K2FeGe3Se8 in P21 was studied in DFT-PBE (remark: in its own antiferromagnetic order), where its total magnetic moment per atom equals 0.00 μ_B/atom.
Measurements on SrGa2S4 (Fddd) find a band gap of 4.4 eV (orthorhombic). Within DFT-HSE06, SrGa2S4 in Fddd (on the r2SCAN structure) is found to have a theoretical E_gap of 3.99 eV.
CeSn3 in Pm-3m was studied in PBE+D3 (remark: in its own antiferromagnetic order), where its total magnetic moment per atom equals 0.00 μ_B/atom.
Within DFT-r2SCAN, GdAgGe in P-62m is found to have a formation energy from the elements of -0.68 eV atom⁻¹.
Within r2SCANh, marcasite-type As2Os is found to have a formation energy from the elements of -0.34 eV atom⁻¹.
Within G0W0 from HSE06, Ba4Ga5LiSe12 in P-42_1c, tetragonal (r2SCAN+rVV10 optimized structure) is found to have a theoretical E_gap of 3.63 eV.
Within MS2, B8Cd12Ge17O58 in P-4, tetragonal is found to have a formation energy from the elements of -1.77 eV atom⁻¹.
As measured, Pt3V (I4/mmm) has a saturation moment per atom of 0.025 μB (4.2 K, high-field magnetization to 150 kOe). TiAl3-type Pt3V was studied in revPBE (remark: in its own antiferromagnetic order), where its total magnetic moment per atom equals 0.00 μ_B/atom.
Within DFT-PBEsol, CCr2Ge MAX phase (remark: in its own antiferromagnetic order) is found to have a total magnetic moment per atom of 0.00 μ_B/atom.
Measurements on Nb2O7Sr2 (Cmc21) find a band gap of 3.9 eV (layered perovskite). Nb2O7Sr2 in Cmc2_1, orthorhombic was studied in DFT-PBEsol, where its theoretical E_gap equals 2.70 eV.
Within G0W0 from HSE06, BaOSZn in Cmcm, orthorhombic (at the r²SCAN equilibrium geometry) is found to have a theoretical min. direct gap of 4.52 eV.
As measured, Ca2Fe2O5 (Pnma) has an ordered moment of 4.5 μB (for Fe, 4.2 K). Ca2Fe2O5 in Pnma, orthorhombic was studied in BEEF-vdW, where its local spin moment on Fe equals 3.58 μ_B.
In the lab, K (Im-3m) shows a = 5.23 Å. Within DFT (LDA), body-centered cubic K is found to have an a-axis lattice constant of 5.042 Å.
As measured, NdScO3 (Pnma) has a band gap of 5.52 eV (film, ellipsometry). Within DFT-HSE06, NdScO3 in Pnma (on the r2SCAN structure) (remark: 4f levels left out) is found to have a theoretical E_gap of 6.12 eV.
As measured, MnMoO4 (monoclinic, C2/m) has a formation enthalpy of -1191.6 kJ/mol (298 K). Within r2SCAN+D3, wolframite-type MnMoO4 (remark: D3 may have made this false) is found to have a formation energy from the elements of -2.19 eV atom⁻¹.
Within DFT-r2SCAN, rhombohedral perovskite Cl3CsGe is found to have an a-axis lattice constant of 7.707 Å and a c of 9.517 Å.